We ran PET-OMat-S (machine-learned potential) on In3LuMgTl3 in #115 ((001)-plane biaxial strain: +1%) and found that its strain-induced change in total energy is 0.782 meV/atom and its average in-plane normal stress (+ tensile, − compressive) is 0.451 GPa.
We ran PET-OMat-S (machine-learned potential) on FeCoMnNi in Pmmm and found that its G_VRH is 82.03 GPa and its Young's modulus (Voigt–Reuss–Hill average) is 198.8 GPa. In experiments on FeCoMnNi (Fm-3m), the shear modulus is 77 GPa (polycrystal).
We ran LDA on CdO3Zn2 in #146 (under 5 GPa) and found that its theoretical band gap Eg is 0.18 eV.
We ran PET-MAD-S 1.6 (machine-learned potential) on rock-salt ScN in Fm-3m (+1.5% uniaxial strain along [001]) and found that its lowest optical phonon frequency at Γ (imaginary shown as negative) is 318.1 cm⁻¹.
When titanium orthosilicate in #216 is calculated with LDA, the formation enthalpy is -3.07 eV/atom.
We ran HSE06@PBE on Cd6S5Se in #156 and found that its theoretical band gap Eg is 1.62 eV.
When GeSi in #53 is calculated with PBE (remark: without LO-TO splitting), the highest-frequency Γ mode without LO–TO splitting is 478 cm⁻¹. As measured, Si0.5Ge0.5 (diamond-type random alloy, Fd-3m) has a highest zone-centre phonon of 490 cm⁻¹ (film, 300 K, Raman scattering).
We ran mBJ on Hf3O8Sn in #25 (+2% [100] uniaxial strain) and found that its theoretical Eg (direct) is 4.027 eV.
When O8SiSnZr2 in #47 is calculated with r²SCAN+rVV10, the theoretical band gap Eg is 2.23 eV.
When Al3Cd5 in #22 is calculated with PET-OMat-S (machine-learned potential) (remark: without LO-TO splitting), the highest-frequency Γ mode without LO–TO splitting is 203 cm⁻¹.
When Cd2Hg3Se2Te3 in #44 ((001)-plane biaxial strain: -3%) is calculated with PBEsol, the cell volume per atom is 31.5 Å³/atom.
We ran GW (G0W0@PBEsol) on Al3BN4 in #215 ((001)-plane biaxial strain: +2.4%) and found that its theoretical Eg (direct) is 4.389 eV.
When MoWN2 in P3m1 (-0.5% biaxial strain in the (10-10) plane) is calculated with PBE, the theoretical band gap Eg is 0.00 eV.
We ran MACE-MPA-0 (machine-learned potential) on Hg4MgS5 in #119 and found that its G_VRH is 15.64 GPa, its Young's modulus (Voigt–Reuss–Hill average) is 42.41 GPa, its elastic modulus C11 is 76.73 GPa, its elastic modulus C12 is 27.63 GPa, its elastic modulus C13 is 43.58 GPa and its elastic modulus C33 is 58.80 GPa.
When Al5N2P3 in #160 is calculated with PBE, the cell volume per atom is 16.5 Å³/atom.
When CdSe4Zn3 in #156 is calculated with PBE, the cell volume per atom is 25.1 Å³/atom.
When FeNb2Ru in #123 is calculated with r²SCAN (remark: doubtful: it includes the strain energy of another functional's geometry), the formation enthalpy is -0.14 eV/atom.
We ran PW91 on monoclinic caustic soda (remark: doubtful) and found that its hole eff. mass (directional harmonic avg.) is 1.373 mₑ.
We ran LDA on Ga4GeTe7 in #164 and found that its cell volume per atom is 25.7 Å³/atom.
We ran PET-OMat-S+D3(BJ) (machine-learned potential) on O10SbTaV2 in #75 (+1.6% biaxial (001) strain at constant perpendicular cell length) and found that its strain-induced change in total energy is 2.653 meV/atom and its average in-plane normal stress (+ tensile, − compressive) is 2.250 GPa.
When rock salt gallium mononitride in #225 ((001)-plane biaxial strain: -3%) is calculated with PBE (remark: without LO-TO splitting), the highest-frequency Γ mode without LO–TO splitting is 345 cm⁻¹. As measured, unstrained GaN (F-43m) has a highest zone-centre phonon of 552 cm⁻¹.
When 1T-hafnium(IV) selenide in #164 is calculated with LDA, the lowest optical phonon frequency at Γ (imaginary shown as negative) is 97.66 cm⁻¹.
We ran BLYP on Bi4CdCuGa4 in #21 (under 4.5 GPa) and found that its cell volume per atom is 26.4 Å³/atom.
When O4TiV in #65 (ε = -3% along [001], all other strain components zero) is calculated with PBE, the density of states within about 0.2 eV of the Fermi energy is 0.434 states/eV per atom, the spin polarization around the Fermi energy is 95.95 %, the largest on-site spin moment is 0.743 Bohr magnetons, the strain-induced change in total energy is 14.52 meV/atom and the σ (uniaxial, tension positive) is -15.23 GPa.
We ran PBEsol on SrCu2O3 in Cmmm (at 1.5 GPa) (remark: without LO-TO splitting) and found that its highest-frequency Γ mode without LO–TO splitting is 614 cm⁻¹.
When Co2NiSi3V3 in #156 (+1.6% [1-100] uniaxial strain) is calculated with PBE, the magnetic moment is 0.10 μ_B/atom.
When PtAgCu2 in R-3m (+0.8% uniaxial strain along [0001]) is calculated with PBE (remark: doubtful), the strain-induced change in total energy is 0.505 meV/atom.
When CoMnO2 in #166 is calculated with RPBE, the cell volume per atom is 10.5 Å³/atom.
When MoO9W2 in #123 is calculated with LDA, the density of states within about 0.4 eV of the Fermi energy is 0.134 states/eV per atom.
When KLiNb2O6 in #146 is calculated with r²SCAN (remark: doubtful: it includes the strain energy of another functional's geometry), the formation enthalpy is -2.78 eV/atom.
When AgAu4La2Pb in #166 is calculated with MACE-MPA-0 (machine-learned potential), the formation enthalpy is -0.63 eV/atom.
When Pd3Ge2 in P-6m2 (on the lattice of Ni3Ge2) is calculated with PBEsol, the density of states within about 0.2 eV of the Fermi energy is 0.318 states/eV per atom.